When NiFe₅Pt₂ (Cmmm, orthorhombic) is calculated with DFT (PBE), the enthalpy of formation is -0.12 eV per atom.

When rutile germanium oxide (under biaxial strain of +0.8% in the (001) plane) is calculated with rigid-ion Morse (force field), the average volume per atom is 9.5 Å³/atom. Experimentally, unstrained GeO2 (P42/mnm) has a volume of 9.21 Å³/atom (diffraction).

When AuLi₃ (P4/mmm, tetragonal) is calculated with rSCAN (remark: doubtful), the average DOS within approximately ±0.2 eV of the Fermi level is 0.312 states/eV per atom and the average v_F is 8.956 10⁵ m/s.

When InBN₂ (R3m, rhombohedral) is calculated with GW (G₀W₀@PBE), the computed lowest direct band-gap energy E_dir is 1.622 eV.

When HfTaZrN3 (P3m1) is calculated with PET-OMat-S (machine-learned potential), the modulus of rigidity (Hill average) is 116.0 GPa, the aggregate Young's modulus Y (VRH) is 304.3 GPa, the c11 is 413.5 GPa, the c12 is 174.1 GPa, the c13 is 221.2 GPa and the c33 is 364.1 GPa.

When Sc5AlN6 (C2/m) is calculated with DFT (r2SCAN), the average volume per atom is 10.9 Å³/atom.

We ran DFT (r2SCAN) on WTiS₂Se₂ (P-6m2, hexagonal) (remark: doubtful: it includes the strain energy of another functional's geometry) and found that its enthalpy of formation is -0.96 eV per atom.

We ran RPBE on indium(III) phosphide (uniaxial strain ∥ [111]: -1%) and found that its harmonic mean of the directional hole effective masses is 0.104 mₑ, its strain energy per atom is 0.957 meV atom⁻¹ and its uniaxial stress (tension positive) is -0.987 GPa. Measurements on unstrained InP (sphalerite, F-43m) find a hole mass of 0.4 m_e.

We ran DFT (LDA) on FePd₆In (P4/mmm, tetragonal) (in the FePd₆Au lattice) and found that its average DOS within approximately ±0.2 eV of the Fermi level is 0.796 states/eV per atom, its spin polarisation near the Fermi level is -16.43 % and its largest local spin magnetic moment μ_spin is 3.159 μB.

When InGaN2 (P3m1) (+3% biaxial strain in the (11-20) plane) is calculated with PET-OMAD-S (machine-learned potential), the average volume per atom is 14.0 Å³/atom.

We ran RPBE on Sr2ZrSnO6 (P4/mmm) (remark: doubtful: it includes the strain energy of another functional's geometry) and found that its energy relative to the Amm2 phase is -0.11 meV atom⁻¹.

We ran DFT (LDA) on ZnAl₂P₂I₂ (R3m, rhombohedral) (pressurized to 2 GPa) and found that its computed band gap is 0.00 eV.